DFT results

1. SnGeS4, sheet, +2% uniaxial strain in its plane, at right angles to a shortest lattice vector: DFT-LDA ionization potential 6.7 eV
2. RuRhTi2 in P4/mmm, on the lattice of RuRhAl2: PW91 density of states within about 0.2 eV of the Fermi level 0.732 states/eV per atom, mean Fermi velocity 4.206 10⁵ m/s
3. rock-salt hafnium nitride, -1% biaxial strain in the (001) plane: GGA-PBEsol lowest optical phonon at the zone centre (negative if imaginary) 500.6 cm⁻¹
4. Ag2Al3 in P-3m1: r²SCAN lowest optical phonon at the zone centre (negative if imaginary) 66.75 cm⁻¹
5. Cu2MnGaSe4 in I-4, -1% uniaxial strain along [001]: MACE-MPA-0 (machine-learned potential) volume 23 Å³ per atom
6. Sr2Cu3O4Cl2 in I4/mmm, on the lattice of Sr2Cu3O4Br2: r²SCAN (remark: doubtful) density of states within about 0.4 eV of the Fermi level 0.176 states/eV per atom, largest spin moment on one atom 0.620 μB [expt.: unstrained Sr2Cu3O4Cl2 (I4/mmm): ordered moment 0.8 μB (single crystal, for Cu, 10 K, neutron diffraction)]
7. TiHfMoSi6 in P2: PET-MAD-S 1.6 (machine-learned potential) shear modulus (Hill average) 125.1 GPa, Young's modulus (Hill average) 294.7 GPa, Poisson's ratio (Hill average) 0.178, longitudinal speed of sound in a polycrystal 7.098 km/s, transverse speed of sound in a polycrystal 4.443 km/s, elastic Debye temperature 600.4 K
8. TiMoN2 in P4/mmm, on the lattice of TiNbN2: WC density of states within about 0.2 eV of the Fermi level 0.621 states/eV per atom
9. Ga2AlBN4 in Cm: MACE-MPA-0 (machine-learned potential) formation energy -0.7 eV per atom
10. TaTiS2Se2 in C2/m: PBE+D3(BJ) mean distance from the Ti site to its 6 nearest neighbours 2.507 Å
11. B2 SiRu, +0.8% biaxial strain in the (001) plane: GGA-PBEsol (remark: doubtful) density of states within about 0.2 eV of the Fermi level 0.119 states/eV per atom
12. wurtzite SiGe in P63mc: GGA-PBEsol theoretical smallest direct gap 0.400 eV
13. MgZnO2 in P4/mmm, -1.5% biaxial strain in the (001) plane: rigid-ion Morse (force field) (remark: without LO-TO splitting) highest zone-center phonon frequency 662 cm⁻¹
14. Mg6CdZnO8 in Cmmm: DFT-LDA (remark: doubtful) hole mass (harmonic mean over directions) 0.688 m_e
15. ZrPtSi in P4222, +1% uniaxial strain along [100]: r²SCAN theoretical band gap 0.0 eV
16. B3NP2 in Imm2, +2% biaxial strain in the (100) plane: GGA-PBEsol (remark: doubtful) mean electron effective mass 0.36 electron masses
17. WMoS2Se2 in P3m1, +2.4% biaxial strain in the (0001) plane, other dimensions held: PBE+D3(BJ) energy relative to the unstrained cell 16.61 meV/atom, mean in-plane stress, positive in tension 5.693 GPa
18. nickel oxide in R-3m: AM05 largest spin moment on one atom 1.243 μB [expt.: ordered moment 1.8 μB (NaCl type, rhombohedrally distorted, for Ni)]
19. Hf3Ge3N8 in C2: PET-MAD-S 1.6 (machine-learned potential) volume 12 Å³ per atom
20. beta-gallium selenide, +2.25% shear strain between [1-100] and [0001]: SCAN theoretical band gap 1.2 eV [expt.: unstrained GaSe (P63/mmc): band gap 2.01 eV (295 K, photoluminescence peak)]
21. Hg5S3SeTe in R3m, -4.5% biaxial strain in the (0001) plane, other dimensions held: GGA-PBEsol theoretical band gap 0.0 eV
22. SnGeO2 in Cm: r²SCAN mean electron effective mass 0.43 electron masses
23. hafnium oxide in Pa-3: GGA-PBE (remark: doubtful) volume 12 Å³ per atom [expt.: HfO2 (P21/c): volume 11.53 Å³/atom (diffraction)]
24. Ti2TaNbRu4 in P4/mmm: r²SCAN lattice constant a 4.405 Å, lattice constant c 6.242 Å, density 10.61 g/cm³, mean distance to the nearest neighbour 2.696 Å